DFT results

Q: What does DFT-PBEsol give for Co3Pd3In2Bi2 in Pmm2 (+1% biaxial strain in the (010) plane)?
A: The net moment is 0.27 μB per atom.

Q: What does DFT-PBE give for CrTaS₄ in Cmmm, #65 (under uniaxial strain of +0.75% in the [010] direction)?
A: The density of states within about 0.2 eV of the Fermi level is 0.379 states/eV per atom, the spin polarisation near the Fermi level is 53.12 % and the largest spin moment on one atom is 2.571 μB.

Q: What does HSE06@PBE give for ZnSnO2 in P4mm (on the lattice of CdSnO2)?
A: The calculated band gap is 2.10 eV.

Task: estimate the DFT-PBE result for MgCo₆Ge₂Si₄ in P6/mmm, #191.
Answer: volume 12.3 Å³ per atom

Task: estimate the DFT-r2SCAN result for YScGaN3 in P3m1.
Answer: calculated band gap 1.20 eV

Q: What does MACE-MPA-0 (machine-learned potential) give for HfZrNb₂O₈ in C2/m, #12?
A: The energy of formation is -3.04 eV per atom.

Task: estimate the MACE-MPA-0 (machine-learned potential) result for IrPt2Ni2Si4 in P3m1 (remark: without LO-TO splitting).
Answer: top optical phonon 378 cm⁻¹

Q: What does DFT-PBEsol give for silver sulfide in Cmcm, #63 (under biaxial strain of -0.5% in the (001) plane) (remark: without LO-TO splitting)?
A: The top optical phonon is 294 cm⁻¹.

Task: estimate the PW91 result for PdAu in R-3m, #166 (under biaxial strain of -0.5% in the (0001) plane).
Answer: density of states within about 0.2 eV of the Fermi level 0.614 states/eV per atom and mean Fermi velocity 5.405 10⁵ m/s

In the lab, RuO2 (P42/mnm) shows a formation enthalpy of -72 kcal/mol (298 K).
Q: What does DFT-PBE give for RuO2 in Pa-3?
A: The energy of formation is -1.01 eV per atom.

Experimentally, HfTiO4 (orthorhombic, Pbcn) has an optical gap of 3.42 eV (film, as deposited, indirect allowed transition, XPS Hf:Ti 0.48:0.52, optical absorption).
Q: What does DFT-HSE06 give for hafnium titanate in I-4m2, #119 (at 5 GPa)?
A: The calculated band gap is 3.74 eV.

Task: estimate the DFT (LDA) result for AgCu in P4/mmm (+1.5% uniaxial strain along [001]).
Answer: calculated band gap 0.00 eV

Task: estimate the DFT-HSE06 result for a sheet of WMoO6 (remark: doubtful).
Answer: ionization potential 9.80 eV

In the lab, unstrained Nb3Pt (Pm-3n) shows a volume of 17.13 Å³/atom (diffraction).
Q: What does DFT-r2SCAN give for A15 Nb₃Pt in Pm-3n, #223 (under biaxial strain of -1.5% in the (111) plane)?
A: The volume is 17.0 Å³ per atom.

Q: What does DFT (LDA) give for MgCdHgS₃ in P3m1, #156?
A: The elastic Debye temperature is 207.9 K.

Task: estimate the DFT-PBE result for CSi₃ in P3m1, #156 (under uniaxial strain of +2.4% in the [0001] direction).
Answer: density of states within about 0.2 eV of the Fermi level 0.268 states/eV per atom, mean Fermi velocity 6.296 10⁵ m/s and uniaxial stress, positive in tension 5.670 GPa

Task: estimate the r2SCAN+D3(BJ) result for InB₂N₂Sb in P3m1, #156 (at 6 GPa).
Answer: change in volume -4.588 %

Q: What does SevenNet-0 (machine-learned potential) give for TaNb₂MoCo₈ in P3m1, #156?
A: The lowest optical phonon at the zone centre (negative if imaginary) is 54.78 cm⁻¹.

Task: estimate the vdW-DF-cx result for Ti₂TaNbN₄ in P2/m, #10 (at 12 GPa).
Answer: volume 9.7 Å³ per atom

Q: What does DFT-r2SCAN give for LaYTaNbO₈ in P2, #3?
A: The mean electron mass is 3.00 electron masses.

Q: What does DFT-PBE give for Co₂Al₃ in R-3m, #166 (remark: doubtful: it includes the strain energy of another functional's geometry)?
A: The energy of formation is -0.19 eV per atom.

Task: estimate the PET-MAD-S 1.6 (machine-learned potential) result for TaVSi₄ in P2, #3 (+3% equibiaxial strain in (001), other strain components zero).
Answer: energy relative to the unstrained cell 31.86 meV/atom and mean in-plane stress, positive in tension 11.77 GPa

Q: What does DFT-r2SCAN give for AgPt3Au2 in C2 (-0.8% biaxial strain in the (001) plane)?
A: The calculated band gap is 0.00 eV.

Q: What does DFT-PBE give for HgZnS₂ in R3m, #160 (at 4 GPa)?
A: The volume is 22.0 Å³ per atom.

Q: What does GFN1-xTB (tight binding) give for SnSi9 in Imm2?
A: The shear modulus (Hill average) is 41.72 GPa, the Young's modulus (Hill average) is 107.3 GPa, the Poisson's ratio (Hill average) is 0.285, the Vickers hardness (empirical estimate) is 6.300 GPa and the longitudinal speed of sound in a polycrystal is 7.157 km/s.

Q: What does MACE-MPA-0 (machine-learned potential) give for ZrSi₃O₈ in C2/m, #12?
A: The volume is 9.1 Å³ per atom.

Q: What does DFT (LDA) give for Ag₃Cu₃Sn₂ in Pmm2, #25 (under biaxial strain of +0.75% in the (100) plane)?
A: The density of states within about 0.2 eV of the Fermi level is 0.267 states/eV per atom and the mean in-plane stress, positive in tension is 0.798 GPa.

Task: estimate the PBE+D3(BJ) result for ZrSnAs2I2 in P2/m (+3% biaxial strain in the (100) plane) (remark: doubtful).
Answer: energy relative to the unstrained cell 4.905 meV/atom

Q: What does DFT-PBEsol give for ScAlN₂ in R-3m, #166 (under biaxial strain of -0.5% in the (10-10) plane)?
A: The calculated band gap is 0.67 eV.

Task: estimate the DFT-PBEsol result for HgSnN₂ in R3m, #160 (+2.4% strain along the [11-20] axis, no transverse cell relaxation).
Answer: density of states within about 0.2 eV of the Fermi level 0.244 states/eV per atom, mean Fermi velocity 1.912 10⁵ m/s, energy relative to the unstrained cell 3.972 meV/atom and uniaxial stress, positive in tension 3.559 GPa

Q: What does DFT-PBE give for CuIn₄ in Ccce, #68?
A: The lowest optical phonon at the zone centre (negative if imaginary) is 32.35 cm⁻¹.

Q: What does revPBE give for Mg₄SnN₄ in P-43m, #215?
A: The hole mass (harmonic mean over directions) is 2.411 m_e.